First-principles data

WC run on As1 Ca4 Cl1 S1 Se1 (I-4m2, #119) finished: theoretical Eg = 1.3 eV
r²SCAN run on Ag2 Ge1 Hg1 Se2 Te2 (Fmm2, #42), ε_[100] = +1.5%, uniaxial finished: cell volume per atom = 30 Å3/atom
HSE run on LiYSSe (R3m) finished: theoretical smallest valence-to-conduction band gap at the same k-point = 3.781 eV
SevenNet-0 (machine-learned potential) run on V5Ir (Cmmm) (remark: without LO-TO splitting) finished: ω_max(Γ) = 232 cm^-1
DFT-LDA run on 2H-TaSe2, shear strain of +2.25% between the [1-100] and [0001] directions finished: theoretical Eg = 0.0 eV [lab value: unstrained TaSe2 (P63/mmc): band gap 0 eV (a metal, no gap)]
SCAN+rVV10 run on Al2 Se5 (I4/m, #87) finished: cell volume per atom = 24 Å3/atom
GGA-PBEsol run on AgBa2ReO6 (Fm-3m) finished: birefringence Δn (ne − no) = 0.000
GGA-PBEsol run on HfSnO4 (P21/m) finished: bulk elastic modulus = 163 GPa
r²SCAN run on Cd3 S1 Se2 (Immm, #71) finished: ΔHf = -0.7 eV/atom
GAM run on Ag2 Ca1 In1 (P4/mmm, #123) finished: single-crystal elastic constant C33 = 42.59 GPa, single-crystal elastic constant C44 = 31.22 GPa, ν (Hill average) = 0.283, vL (polycrystal) = 3.150 km/s, polycrystalline shear wave velocity = 1.732 km/s, ΘD (elastic) = 197.8 K
rVV10 run on Au1 Br4 Tl1 (C2/m, #12), -1.5% (010) biaxial strain finished: cell volume per atom = 32 Å3/atom
GW (G0W0 from r2SCAN) run on Cd1 Hg1 Te2 (P-4m2, #115), 4:4 superlattice finished: theoretical Eg = 0.5 eV
HSE06+D3(BJ) run on Br1 Cl3 Sr4 Te2 (Cm, #8) finished: theoretical Eg = 3.8 eV
optB88-vdW run on Ag2 Hf1 (P4/nmm, #129) finished: ΔHf = -0.1 eV/atom
PBE0-1/3 run on Rh2O3(II)-type In2O3, -1.5% (010) biaxial strain finished: theoretical smallest valence-to-conduction band gap at the same k-point = 4.191 eV, energy difference ΔE with respect to the unstrained lattice = 5.662 meV/atom, average in-plane stress (tensile positive) = -5.093 GPa [lab value: unstrained In2O3 (cubic, Ia-3): band gap 2.8 eV (direct)]
r²SCAN run on Au2 Ca1 Sr1 Zn1 (Imm2, #44) finished: lowest optical-branch frequency at the BZ center (negative for an imaginary mode) = 53.92 cm^-1